Calculated properties

crystal	symmetry	case	functional	volume per atom [A^3/atom]	measured
NaCl-type SnSe	-	-	PBEsol	26.2	volume = 27.27 Å³/atom (diffraction)
YHfAg	No. 11	-	PET-MAD-S 1.6 (machine-learned potential)	23.3	-
Ag3SeF2	Immm	-	r2SCAN	16.8	-
Pb4SnSTe4	No. 166	+1% biaxial strain in the (10-10) plane	r2SCAN	32.9	-
Ti2MoPt	No. 225	-	PET-OMAD-S (machine-learned potential)	15.0	-
Pb5SnS6	No. 12	-	PET-MAD-S 1.6 (machine-learned potential)	26.5	-
NiAl2	No. 63	-	HSE06	13.2	-
TaNb2Se6H3	No. 8	-	r2SCAN+D3(BJ)	16.8	-
YGaAl2N4	Pmm2	-	HSE06	12.3	-
Li3N	Pm-3m	-	r2SCAN	14.4	Li3N (P6/mmm): volume = 11.36 Å³/atom (diffraction)
α-WO3	No. 130	-2% biaxial strain in the (001) plane	MACE-MPA-0 (machine-learned potential)	13.9	unstrained WO3 (P4/ncc): volume = 13.74 Å³/atom (diffraction)
GaB2P3	P3m1	-0.8% biaxial strain in the (0001) plane	TM	13.9	-
LiCdBiF6	No. 143	-	SevenNet-0 (machine-learned potential)	12.5	-
Ni5Al2	R-3m	-	PBEsol	11.1	-
ZnAs2	No. 98	-	r2SCAN+rVV10	21.1	ZnAs2 (P21/c): volume = 23.29 Å³/atom (diffraction)
In7N3As3Sb	No. 44	-	PET-OMAD-S (machine-learned potential)	22.7	-
La2MnCoSi6	Amm2	-	PBEsol	16.7	-
SrTeF6	No. 225	-	PBEsol	22.5	-
InGa2N2As	No. 44	-	BEEF-vdW	16.8	-
Au4BC	No. 123	-	r2SCAN	15.1	-
Y2AgGe	No. 38	-	r2SCAN+rVV10	23.9	-
GeSiC	P3m1	at 3 GPa	r2SCAN-L	13.8	-
ScGe2SbS5	No. 8	-	PET-OMat-S (machine-learned potential)	23.6	-
Ag2ZrCl6	No. 148	-	AM05	26.2	-
SrMg3Pd2	P6/mmm	-	PBEsol	21.5	-
HfScZnGa	No. 216	-	PET-OMAD-S (machine-learned potential)	17.7	-
ZnCdHg2SeTe3	No. 25	-	PBEsol	31.1	-
Sc6Zn2CO	No. 225	-	SevenNet-0 (machine-learned potential)	17.2	-
Li3Tl	Fm-3m	-0.5% biaxial strain in the (111) plane	SCAN	17.6	unstrained Li3Tl (Fm-3m): volume = 18.55 Å³/atom (diffraction)
Mg2Y2LuIn	No. 164	+1.5% biaxial strain in the (0001) plane	PBEsol	26.0	-
Hf3BN2	No. 71	-0.75% biaxial strain in the (001) plane	r2SCAN	12.2	-
Mg2LuAg	No. 216	-	optPBE-vdW	21.7	-